At the DFT (PBEsol) level, Rh4CuAl3 in R-3m (ε_[1-100] = +0.5%, uniaxial) shows a volume of 13.0 Å³ per atom.
At the DFT (PBEsol) level, TaMoIr2Co4 in Cmmm (+0.75% uniaxial strain along [001]) shows a density of states within about 0.2 eV of the Fermi level of 0.795 states/eV per atom, a spin polarisation near the Fermi level of 10.60 %, a largest spin moment on one atom of 0.220 μB, an energy relative to the unstrained cell of 0.654 meV/atom and a uniaxial stress, positive in tension of 2.382 GPa.
According to PET-OMat-S (machine-learned potential), TaPdHg2 in P4/mmm has a shear modulus (Hill average) of 32.27 GPa, a Young's modulus (Hill average) of 89.27 GPa, an elastic constant C11 of 151.0 GPa, an elastic constant C12 of 122.7 GPa, an elastic constant C13 of 114.4 GPa and an elastic constant C33 of 142.7 GPa.
According to PET-OMat-S (machine-learned potential), WNi4Ag3 in I4/mmm has a volume of 13.9 Å³ per atom.
According to hybrid DFT (HSE06), V2Mn3CoPb2 in R3m (remark: doubtful) has a calculated smallest direct gap of 1.097 eV.
At the BEEF-vdW level, Ti3Pd2NiGa2Al in Amm2 shows a density of states within about 0.2 eV of the Fermi level of 0.699 states/eV per atom.
At the DFT (PBEsol) level, Y4SnPTe2 in P2/m (ordering with P2/m symmetry, 46% of pairs unlike) shows a density of states within about 0.4 eV of the Fermi level of 0.324 states/eV per atom.
At the PET-OMAD-S (machine-learned potential) level, V2Ir3Cd in P4/mmm (remark: without LO-TO splitting) shows a top optical phonon of 292 cm⁻¹.
According to hybrid DFT (HSE06), elpasolite Cs2NaInCl6 has a calculated band gap of 4.52 eV. Measurements on Cs2NaInCl6 (Fm-3m) find an optical gap of 4.9 eV (powder, UV-vis absorption).
At the rSCAN level, Hf3In2 in R-3m (at 2 GPa) shows a density of states within about 0.2 eV of the Fermi level of 0.879 states/eV per atom.
At the DFT (PBEsol) level, Mg2ZnAl in Amm2 shows an energy of formation of -0.03 eV per atom.
At the DFT (r2SCAN) level, CaNiO2 in Pmmn (at 2 gigapascals) shows a net moment of 0.50 μB per atom.
According to DFT (r2SCAN), Au2SnBi in P-6m2 has a density of 12.20 g/cm³, a mean distance to the nearest neighbour of 2.849 Å, a lattice constant a of 4.492 Å, a lattice constant c of 5.619 Å and a shortest distance from Au to another atom of 2.749 Å.
At the HSE06+D3 level, Kr in P63/mmc shows a volume of 55.6 Å³ per atom.
At the MS-B86bl level, SrPdAgAsSb in P4/nmm shows a density of states within about 0.2 eV of the Fermi level of 0.405 states/eV per atom.
At the MACE-MPA-0 (machine-learned potential) level, LiHfRhGe in F-43m shows a longitudinal speed of sound in a polycrystal of 5.195 km/s, a transverse speed of sound in a polycrystal of 2.594 km/s and an elastic Debye temperature of 351.7 K.
At the DFT (PBEsol) level, Fe3PtNi4 in Pmmm shows a volume of 11.4 Å³ per atom.
At the DFT (r2SCAN) level, ordered Sr3Sn0.5Si0.5O in P4/mmm shows an energy of formation of -1.60 eV per atom.
According to DFT (PBEsol), NaAgF3 in Pm-3m has a density of 4.009 g/cm³, a mean distance to the nearest neighbour of 2.311 Å, a lattice constant a of 4.269 Å and a mean distance from the Na site to its 12 nearest neighbours of 3.019 Å.
According to mBEEF, V2Co3NiSi6 in R3m (remark: doubtful: it includes the strain energy of another functional's geometry) has an energy of formation of -0.28 eV per atom.
At the RPA@r2SCAN level, V3InN in Pm-3m shows an energy of formation of -0.49 eV per atom.
At the HISS level, VCrGaC in P-3m1 shows a calculated band gap of 0.00 eV.
According to MS0, CClSb in I4mm (at 1.5 gigapascals) has a calculated smallest direct gap of 2.239 eV.
According to TASK, alpha-B in R-3m (+1.6% uniaxial strain along [11-20]) has a hole mass (harmonic mean over directions) of 0.252 m_e. When unstrained B (β-rhombohedral, R-3m) is measured, the hole mass is 1.8 m_e.
At the DFT (PBEsol) level, Pd7Ni in Fm-3m (in the ferromagnetic phase) (remark: doubtful) shows a net moment of 0.29 μB per atom.
At the PET-MAD-S 1.6 (machine-learned potential) level, Ti2Sn in P63/mmc (ε_[11-20] = -3%, uniaxial) shows an energy relative to the unstrained cell of 8.372 meV/atom and a uniaxial stress, positive in tension of -4.681 GPa.
At the DFT (PBEsol) level, Rb4HgP2 in R-3m shows a volume of 38.9 Å³ per atom.
At the DFT-LDA level, SnBiSe3 in R-3 (remark: doubtful: the k-points may have missed a band edge, or a crossing of bands) shows a calculated band gap of 0.38 eV.
At the DFT (PBEsol) level, KYIn2I6 in R3 shows an energy of formation of -1.20 eV per atom.
According to DFT (PBEsol), BeTl2SnTe4 in Fmm2 has an energy of formation of -0.20 eV per atom.
At the DD-r2SCANH level, Na5BiO5 in C2/m shows a calculated band gap of 3.42 eV.
At the PET-OMat-S (machine-learned potential) level, Co15AgSn4 in P4/mmm shows an elastic constant C44 of 73.98 GPa, a Poisson's ratio (Hill average) of 0.347, a longitudinal speed of sound in a polycrystal of 4.723 km/s, a transverse speed of sound in a polycrystal of 2.287 km/s and an elastic Debye temperature of 325.9 K.